First-principles data

Li2AuP [P6_3/mmc] / MACE-MPA-0 (machine-learned potential) (remark: without LO-TO splitting) / highest optical phonon frequency at Γ: 387 1/cm
stannite Cu2ZnSnSe4, under an applied pressure of 6 GPa / PBEsol (remark: without LO-TO splitting) / highest optical phonon frequency at Γ: 256 1/cm; vs measured: Cu2ZnSnSe4 (I-4) at ambient pressure: highest zone-centre phonon 236 cm⁻¹ (powder, Raman)
ScZnAlO4 [R3m] / PET-OMAD-S (machine-learned potential) (remark: without LO-TO splitting) / highest optical phonon frequency at Γ: 685 1/cm
CaHfRu4Ge4 [C2/m] / MACE-MPA-0 (machine-learned potential) (remark: without LO-TO splitting) / highest optical phonon frequency at Γ: 282 1/cm
Rb2NiTe2 [Immm], +4.5% shear deformation between [100] and [010] / PET-MAD-S 1.6 (machine-learned potential) (remark: without LO-TO splitting) / highest optical phonon frequency at Γ: 248 1/cm
MgScGaC2 [P-4m2] / r2SCAN (remark: without LO-TO splitting) / highest optical phonon frequency at Γ: 544 1/cm
InI [Cmcm] / PBEsol (remark: without LO-TO splitting) / highest optical phonon frequency at Γ: 88 1/cm
TiTaCSi [P4/mmm] / MACE-MPA-0 (machine-learned potential) (remark: without LO-TO splitting) / highest optical phonon frequency at Γ: 498 1/cm
SiGe [R-3m], -2% biaxial strain in the (0001) plane / PBE (remark: without LO-TO splitting) / highest optical phonon frequency at Γ: 491 1/cm; vs measured: Si0.5Ge0.5 (diamond-type random alloy, Fd-3m): highest zone-centre phonon 490 cm⁻¹ (film, 300 K, Raman scattering)
Hg2Ga [P-62m] / SevenNet-l3i5 (machine-learned potential) (remark: without LO-TO splitting) / highest optical phonon frequency at Γ: 75 1/cm
TaMoN2 [P4/mmm] / MACE-MPA-0 (machine-learned potential) (remark: without LO-TO splitting) / highest optical phonon frequency at Γ: 325 1/cm
NaLaZr2O6 [Imm2], (001) biaxial strain, ε = +3.6% / SevenNet-0 (machine-learned potential) (remark: without LO-TO splitting) / highest optical phonon frequency at Γ: 717 1/cm
Ta2VC3 [P-3m1] / PET-OMat-S (machine-learned potential) (remark: without LO-TO splitting) / highest optical phonon frequency at Γ: 630 1/cm
SnGe4SSe4 [C2/m] / PET-OMAD-S (machine-learned potential) (remark: without LO-TO splitting) / highest optical phonon frequency at Γ: 181 1/cm
wurtzite GaAs [P63mc] / MS2 (remark: without LO-TO splitting) / highest optical phonon frequency at Γ: 274 1/cm; vs measured: GaAs (P63mc): highest zone-centre phonon 267 cm⁻¹ (nanostructure, Raman scattering at room temperature)
Ca2ZrGeO6 [Amm2] / MACE-MPA-0 (machine-learned potential) (remark: doubtful: it relaxed to a cell whose proportions differ from the given one's by over 8%; without LO-TO splitting) / highest optical phonon frequency at Γ: 773 1/cm